Within r2SCAN, orthorhombic ScPt2Ga [Cmcm, no. 63] is found to have a density of states N(E) averaged over approximately EF ± 0.2 eV of 0.429 states/eV per atom.

Within r2SCAN+D4, triclinic C4H5BrN2O [P-1, no. 2] (at 3 GPa) is found to have a direction-averaged hole mass mh (harmonic mean) of 2.453 m_e.

monoclinic Bi2WO6 [C2/m, no. 12] was studied in B1WC, where its theoretical bandgap equals 3.10 eV.

Within AM05, rhombohedral Mg3La2O6 [R3m, no. 160] is found to have an effective mass of electrons of 0.57 m_e.

Within LDA, Ti3Ru4Ni2Al3 [P-3m1] (P-3m1 order with 67% unlike pairs) is found to have a density of states N(E) averaged over approximately EF ± 0.4 eV of 0.494 states/eV per atom.

Within PBEsol, Co2PtPd [Pmmm] is found to have an orbital part of the moment on the most strongly magnetic element of 0.078 μB, a Poisson's ratio (Voigt–Reuss–Hill average) of 0.288, a polycrystalline longitudinal sound velocity of 5.306 km s⁻¹, a polycrystalline transverse sound velocity of 2.896 km s⁻¹ and a Debye temperature from elastic constants of 411.1 K.

Within rMS-RPBEl, orthorhombic Co3Ni7 [Amm2, no. 38] (uniaxial strain ∥ [100]: +2%) is found to have a net spin moment of 1.01 Bohr magnetons per atom.

In experiments on Cu3SbSe4 (I-42m), the formation enthalpy is -178.6 kJ/mol (powder, 298 K, EMF). Within HSE06, monoclinic Cu3SbSe4 [Pc, no. 7] (remark: doubtful: it includes the strain energy of another functional's geometry) is found to have an E_form of -0.16 eV/atom.

tetragonal Ti2SiAsTe2 [P-4m2, no. 115] was studied in r2SCAN+D3(BJ), where its density of states N(E) averaged over approximately EF ± 0.2 eV equals 0.326 states/eV per atom, its Hill shear modulus equals 38.45 GPa, its Young's modulus (Voigt–Reuss–Hill average) equals 93.48 GPa, its single-crystal elastic constant C11 equals 177.7 GPa, its single-crystal elastic constant C12 equals 48.40 GPa and its single-crystal elastic constant C13 equals 22.21 GPa.

Within TPSS, orthorhombic Nb2CrSi6 [C222, no. 21] (remark: doubtful: it includes the strain energy of another functional's geometry) is found to have an E_form of -0.50 eV/atom.

Mo4CoGaS8 [F-43m] was studied in HSE06, where its net spin moment equals 0.14 Bohr magnetons per atom.

Within HSE06, monoclinic Ba3IrO6 [C2/m, no. 12] (-1.2% biaxial strain parallel to (010)) is found to have a maximum site-projected spin moment of 1.718 μB, a strain energy of 2.548 meV atom⁻¹ and an average in-plane stress (σxx + σyy)/2 (tensile > 0) of -1.997 GPa.

trigonal Pd5Ni2Si2Ge2 [P3m1, no. 156] was studied in LDA, where its theoretical bandgap equals 0.00 eV.

YBa2Ag3O6 [P4/mmm] was studied in r2SCAN (remark: doubtful), where its density of states N(E) averaged over approximately EF ± 0.4 eV equals 0.110 states/eV per atom.

cubic In2Ge [Fm-3m, no. 225] was studied in LDA, where its volume per atom equals 24.9 Å³/atom.

tetragonal Li4SnS4 [I-42m, no. 121] was studied in r2SCAN (remark: doubtful), where its direction-averaged hole mass mh (harmonic mean) equals 0.847 m_e.

Within r2SCAN, tetragonal CaAg6Si2 [P4/mmm, no. 123] (remark: doubtful) is found to have a polycrystalline transverse sound velocity of 2.095 km s⁻¹ and a Debye temperature from elastic constants of 265.5 K.

Hf6AlGaP [P-6] was studied in r2SCAN, where its volume per atom equals 19.3 Å³/atom.

Within LDA, Cs2NaNbOF5 [I4mm] (+1% uniaxial strain along [110], other dimensions held) is found to have a density of states N(E) averaged over approximately EF ± 0.2 eV of 0.543 states/eV per atom.

Pb4GeS2Se3 [R-3m] (-1% biaxial strain in the (11-20) plane) was studied in SevenNet-l3i5 (machine-learned potential), where its strain energy equals 1.511 meV atom⁻¹ and its average in-plane stress (σxx + σyy)/2 (tensile > 0) equals -0.894 GPa.

CrNiCo4Al2 [R-3m] was studied in PBEsol, where its lattice parameter a equals 3.973 angstrom, its c-axis lattice parameter equals 19.41 angstrom, its mass per unit volume equals 7.517 g/cm³ and its mean nearest-neighbor separation equals 2.424 angstrom.

Within HSE06, orthorhombic YbI2 [Pnma, no. 62] (at the lattice parameters of EuI2) is found to have a theoretical lowest direct band-gap energy E_dir of 3.328 eV and a direction-averaged hole mass mh (harmonic mean) of 3.793 m_e.

Within PBEsol, hexagonal Mo2Ga2C [P6_3/mmc, no. 194] (uniaxial strain ∥ [0001]: +0.8%) is found to have a density of states N(E) averaged over approximately EF ± 0.2 eV of 0.394 states/eV per atom, a strain energy of 0.932 meV atom⁻¹ and a uniaxial tensile stress (negative in compression) of 2.241 GPa.

triclinic Mn5FePt2Ni8 [P-1, no. 2] (-3% biaxial strain parallel to (001)) was studied in HSEsol, where its net spin moment equals 1.78 Bohr magnetons per atom.

orthorhombic Ta [Cccm, no. 66] was studied in HSE06, where its density of states N(E) averaged over approximately EF ± 0.2 eV equals 0.638 states/eV per atom.

rhombohedral Mg3Pb4S3Se4 [R3m, no. 160] (+3.38% shear deformation between [11-20] and [0001]) was studied in PBEsol, where its strain energy equals 3.662 meV atom⁻¹ and its shear stress τ equals 1.467 GPa.

Sc2Mn2Ga2C [C2/m] was studied in PBEsol, where its lattice parameter a equals 10.35 angstrom, its unit cell dimension b equals 3.278 angstrom, its c-axis lattice parameter equals 6.958 angstrom, its mass per unit volume equals 5.871 g/cm³, its mean nearest-neighbor separation equals 2.134 angstrom and its ∠(a, c) of the conventional cell equals 122.7 deg.

Within r2SCAN, Ti5Au [P4/mmm] (remark: doubtful: it includes the strain energy of another functional's geometry) is found to have an E_form of -0.14 eV/atom.

Within PET-OMAD-S (machine-learned potential), tetragonal HfTiNbSn [P4mm, no. 99] is found to have a volume per atom of 19.0 Å³/atom.

Within HSE06, Sr2Mg2SiGa [P21/m] is found to have a density of states N(E) averaged over approximately EF ± 0.4 eV of 0.324 states/eV per atom.

monoclinic LiFeBr2I2 [C2, no. 5] was studied in PBEsol (remark: doubtful), where its direction-averaged hole mass mh (harmonic mean) equals 1.539 m_e.

orthorhombic Ag3PSe4 [Pmn2_1, no. 31] (+1.6% biaxial strain parallel to (100)) was studied in HSE06 (remark: doubtful: this method may have relaxed the cell to another structure than the given one), where its volume per atom equals 25.6 Å³/atom.